Crystal	Space group	measured	Method	Remark	E<sub>form</sub> [eV per atom]
SrPd<sub>2</sub>Au<sub>4</sub>	I4/mmm	-	PBEsol	-	-0.40
K<sub>2</sub>Sr<sub>2</sub>Ge<sub>2</sub>O<sub>7</sub>	P-3	-	PBEsol	-	-2.07
Nb<sub>2</sub>V<sub>2</sub>C<sub>3</sub>	C2/m	-	SOGGA	doubtful: it includes the strain energy of another functional's geometry	-0.65
VW	P4/nmm	-	r2SCAN+SOC	doubtful: it includes the strain energy of another functional's geometry	-0.05
Sc<sub>2</sub>W<sub>2</sub>C<sub>3</sub>	C2/m	-	WC	doubtful: it includes the strain energy of another functional's geometry	-0.51
LaZn4	Cmcm	formation enthalpy -162 kJ/mol (powder, 298 K, solution calorimetry in liquid tin)	PET-OMat-S (machine-learned potential)	-	-0.33
PtAu<sub>4</sub>Cu<sub>5</sub>	P4/mmm	-	PBEsol	-	-0.08
Y4TeSSe4	Cm	-	LDA	-	-1.97